Calculated properties

Formula & Symmetry & Case & Theory & Remark & Result & observed \\
\hline
tetragonal Ag1 Mg1 P1 & P4/nmm, no. 129 & - & DFT-r2SCAN & without LO-TO splitting & highest phonon wavenumber at q = 0 (without LO–TO splitting) 328 cm⁻¹ & - \\
cubic Al2 Cu1 Ru1 & Fm-3m, no. 225 & - & MS-B86bl & - & V/N 13.2 Å3/atom & - \\
delafossite PdCoO2 & R-3m & +2.4% biaxial strain in the (0001) plane & DFT-r2SCAN & - & strain component in the direction normal to (0001) -1.097 % & - \\
monoclinic Br7 Cl1 Sr4 & Pm, no. 6 & - & DFT (LDA) & - & direction-averaged hole mass m$_h$ (harmonic mean) 1.129 m_e; SrBr$_2$–SrCl$_2$ mixing energy (Pnma endmembers as reference) 5.076 meV/atom & - \\
orthorhombic Ag1 H1 S1 & Aem2, no. 39 & biaxially strained by -0.75% in the (100) plane & GW (G0W0 from PBEsol) & - & theoretical band gap E$_g$ 3.13 eV & - \\
KLaTe2 & R-3m & - & optB88-vdW & - & V/N 38.5 Å3/atom & volume = 38.36 Å³/atom (diffraction) \\
monoclinic Ga1 In1 N6 Sc4 & Cm, no. 8 & - & HSEsol+SOC & - & theoretical direct band gap 2.568 eV & - \\
tetragonal B2 Hf1 Ru2 & I4/mmm, no. 139 & P = 12 GPa & PET-MAD-S 1.6 (machine-learned potential) & without LO-TO splitting & highest phonon wavenumber at q = 0 (without LO–TO splitting) 544 cm⁻¹ & - \\
tetragonal Bi1 F4 K1 & I4$_1$/amd, no. 141 & - & DFT-HSE06 & - & Debye characteristic temperature from elastic data 284.7 K & - \\
hexagonal N3 Ta2 Ti1 & P-62c, no. 190 & - & DFT-HSE06 & - & theoretical band gap E$_g$ 0.00 eV & - \\
orthorhombic Co4 Ta1 W1 & Cmmm, no. 65 & - & AM05+SOC & - & net spin moment 0.32 μB/atom & - \\
rhombohedral Al1 N2 Sc1 & R3m, no. 160 & +2% strain applied along the [0001] axis & DFT-PBEsol & - & strain energy per atom 4.275 meV/atom; stress along the uniaxial loading direction (positive for tension) 5.702 GPa & - \\
tetragonal Cd4 Mg1 Te5 & I-4m2, no. 119 & biaxially strained by -1% in the (001) plane & DFT-HSE06 & without LO-TO splitting & highest phonon wavenumber at q = 0 (without LO–TO splitting) 273 cm⁻¹ & - \\
VNi5 & P4/mmm & - & r2SCAN+rVV10 & - & density of states N(E) averaged over approximately E$_F$ ± 0.2 eV 1.099 states/eV per atom; spin polarization around the Fermi energy -48.55 %; maximum spin magnetic moment on a single atom 0.791 Bohr magnetons & - \\
tetragonal Ir2 Ni1 W1 & P4/mmm, no. 123 & - & PET-OMat-S (machine-learned potential) & - & B$_0$ 298 GPa & - \\
rhombohedral Ag1 Gd1 O2 & R-3m, no. 166 & - & DFT-PBEsol & - & cell length a 3.563 Å; lattice constant c 18.36 Å; ρ 7.331 g/cc; mean distance to the closest neighbouring atom 2.096 Å; mean separation ⟨d⟩ between silver and its 2 closest neighbors 2.028 Å & - \\
rhombohedral As2 Ga2 In5 P5 & R3m, no. 160 & P = 2 GPa & PET-OMat-S (machine-learned potential) & - & lowest zone-centre optic mode frequency (negative when imaginary) 28.83 cm⁻¹ & - \\
orthorhombic Cu2 Ge1 S2 Te1 & Imm2, no. 44 & P = 12 GPa & BEEF-vdW & - & theoretical band gap E$_g$ 0.32 eV & - \\
monoclinic Cd2 Pb2 S3 Se1 & C2, no. 5 & - & HISS & - & theoretical band gap E$_g$ 1.18 eV & - \\
triclinic Cr2 Mn1 Se4 & P-1, no. 2 & - & vdW-DF2 & - & net spin moment 0.00 μB/atom & - \\
tetragonal Ba2 H2 Se1 & I4/mmm, no. 139 & - & DFT-HSE06 & - & V/N 24.2 Å3/atom & - \\
cubic Co1 Ir1 Mg1 Zr1 & F-43m, no. 216 & biaxially strained by +3% in the (110) plane & DFT-HSE06 & without LO-TO splitting & highest phonon wavenumber at q = 0 (without LO–TO splitting) 318 cm⁻¹ & - \\
tetragonal Au1 Na1 O1 Rb2 & P4/mmm, no. 123 & lattice fixed to that of K$_2$NaAuO & DFT-HSE06 & - & mean distance to the closest neighbouring atom 2.680 Å; average distance from the Rb site to its 2 nearest neighbors 2.693 Å & - \\
rhombohedral Si4 Sn3 & R-3m, no. 166 & - & DFT-r2SCAN & - & lowest zone-centre optic mode frequency (negative when imaginary) 34.07 cm⁻¹; lattice thermal conductivity (κ$_{xx}$ + κ$_{yy}$ + κ$_{zz}$)/3 at 300 K 39.83 W m-1 K-1; in-plane (⊥ c) lattice thermal conductivity at 300 K 45.46 W m-1 K-1; c-axis κ$_{lat}$ at 300 K 28.55 W m-1 K-1; average lattice thermal conductivity of the isotopically pure crystal at 300 K 45.68 W m-1 K-1 & - \\
Cs2WO2S2 & C2/c & -2.25% biaxial strain in the (001) plane & DFT-PBEsol & without LO-TO splitting & highest phonon wavenumber at q = 0 (without LO–TO splitting) 889 cm⁻¹ & - \\
tetragonal Cu4 Ir3 Pt1 & P4/mmm, no. 123 & lattice fixed to that of Ir$_3$PtAl$_4$ & DFT-r2SCAN & - & mean distance to the closest neighbouring atom 2.608 Å; average first-shell bond length around the Cu site 2.769 Å & - \\
C40 VSi2 & P6222 & +2% biaxial strain in the (11-20) plane, other dimensions held & DFT-PBEsol & - & density of states N(E) averaged over approximately E$_F$ ± 0.2 eV 0.616 states/eV per atom; strain energy per atom 15.04 meV/atom; average in-plane stress (σ$_{xx}$ + σ$_{yy}$)/2 (tensile > 0) 9.130 GPa & - \\
orthorhombic Cs1 F5 Rb1 Sb1 & Amm2, no. 38 & biaxially strained by +1.6% in the (100) plane & DFT-r2SCAN & without LO-TO splitting & highest phonon wavenumber at q = 0 (without LO–TO splitting) 536 cm⁻¹ & - \\
hexagonal Al1 Cu2 Ga1 O4 & P-6m2, no. 187 & (2+2) SL & DFT-PBEsol & - & V/N 10.4 Å3/atom & - \\
Zr2PtPdGe2 & P-6m2 & - & PET-OMAD-S (machine-learned potential) & - & formation energy per atom -0.88 eV atom⁻¹ & - \\
tetragonal Pd5 Ti3 & P4/mmm, no. 123 & biaxially strained by -1.6% in the (110) plane & HSE12s & doubtful: the k-mesh, or the interpolation on it, may be too coarse & density of states N(E) averaged over approximately E$_F$ ± 0.2 eV 0.413 states/eV per atom & - \\
cubic Mo2 Nb1 Ti1 & Fm-3m, no. 225 & - & DFT (LDA) & without LO-TO splitting & highest phonon wavenumber at q = 0 (without LO–TO splitting) 279 cm⁻¹ & - \\